Computed values

When CdZn2S3 (Cmc2_1) is calculated with MACE-MPA-0 (machine-learned potential), the volume per atom is 22.0 Å³/atom.
We ran HSE06 on NaBaAgSnSe4 (100) (I-4) (t_film = 14.8 Å) and found that its theoretical minimum direct band gap is 2.092 eV.
We ran vdW-DF3-opt2 on a (100) slab of InP (thickness ≈ 14 Å, Sb substituted for the outermost P) and found that its electron affinity (EA) is 4.18 eV.
We ran r2SCAN on Pb(Al) (4-fold site) in Sr2Pt4Al3Si (C222) (substitution level 1/9) and found that its N(E) within ~0.4 eV of E_F is 0.424 states/eV per atom.
When the (100) surface of BaZnO2 (Pna21) (12.6 Å film) is calculated with r2SCAN, the theoretical E_gap is 2.18 eV.
We ran PBEsol on BaPb2 (Pnma) and found that its theoretical E_gap is 0.00 eV.
We ran r²SCAN+rVV10 on Sn3Se4 (001) (C2/m) (t_film = 12.4 Å) and found that its ionisation energy is 5.03 eV.
When Pt(Co) (12-fold site) in Co21B6Sn2 (Fm-3m) (substitution level 1/21) is calculated with PBEsol, the a-axis length is 10.48 Å, the avg. dopant–NN distance (12 neighbors) is 2.526 Å and the relative change in volume per atom is 1.377 %.
When a free-standing 2D crystal of SnPt2Se6 is calculated with HSE06, the electron affinity (EA) is 3.99 eV.
When CsInBr3 (10-10) (R-3) (t_film = 7.0 Å) is calculated with HSE06, the theoretical minimum direct band gap is 2.073 eV.
When a neutral Pt vacancy in RhPt2 (I4/mmm) (27-atom cell) is calculated with PBEsol, the N(E) within ~0.4 eV of E_F is 1.527 states/eV per atom.
We ran HSE06 on a sheet of Sn2Te2Se and found that its theoretical occupied-unoccupied gap is 0.000 eV.
When a free-standing 2D crystal of SnCl2 (C2/m) (2 layers thick) is calculated with rVV10, the energy of cleavage is 0.37 J/m2.
We ran r2SCAN on Mg2CdZn3O6 (Pm) and found that its a-axis length is 4.592 Å, its unit cell dimension b is 3.275 Å and its c lattice constant is 9.927 Å.
When neutral V(Ti) in CdTiO3 (Pmc2_1) (periodic cell with 40 atoms) is calculated with DSH (remark: doubtful), the theoretical width of the largest electronic gap close to E_F is 1.815 eV. Experimentally, undoped CdTiO3 (Pnma) has a band gap of 2.8 eV (powder, diffuse reflectance).
When Sb(Cd) in Mg2CdZnSe4 (P3m1) (substitution level 1/4) is calculated with r2SCAN (remark: doubtful: the moment doesn't fit the electron count, so bands are partly filled on this k-mesh), the net magnetic moment of the simulation cell (spin only) is 0.889 μB and the largest local magnetic moment (spin contribution) is 0.326 μB.
When neutral B(i) in Al2B4N5As (R3) (periodic cell with 48 atoms) is calculated with TM, the theoretical width of the largest electronic gap close to E_F is 1.108 eV and the theoretical occupied-unoccupied gap is 0.319 eV.
When a neutral H interstitial in LaCoNi (P-6m2) (24-atom cell) is calculated with AM05, the N(E) within ~0.4 eV of E_F is 1.207 states/eV per atom.
When a sheet of MoVTe4 (Cm) (1 layer) is calculated with HSE06+D3(BJ), the theoretical E_gap is 0.00 eV.
We ran PBEsol on neutral V(O) (next to 2 Pd and 1 Sb) in Pd3SbO8 (R-3m) (periodic cell with 24 atoms) (remark: doubtful: the average over energy may be far from the value at the Fermi level itself, and can even change the other way) and found that its N(E) within ~0.4 eV of E_F is 0.300 states/eV per atom.
When V2O3 (100) (C2/m) (t_film = 19.9 Å) is calculated with BLYP, the theoretical E_gap is 0.00 eV. As measured, bulk V2O3 (phase not stated) has a band gap of 0.6 eV (approximate, insulating phase below about 150 K).
We ran MS-PBEl on Y2ScN3 (010) (Immm) (t_film = 9.5 Å) (remark: doubtful: it includes the strain energy of another functional's geometry) and found that its surface energy is 0.97 J/m2.
We ran r2SCAN on a free-standing 2D crystal of PbSnS2 (P2_1/c) (2 layers thick) and found that its ionisation energy is 4.51 eV.
When Cu(Pd) (11-fold site) in Pd2P (P31m) (substitution level 1/18) is calculated with EV93, the N(E) within ~0.4 eV of E_F is 0.510 states/eV per atom.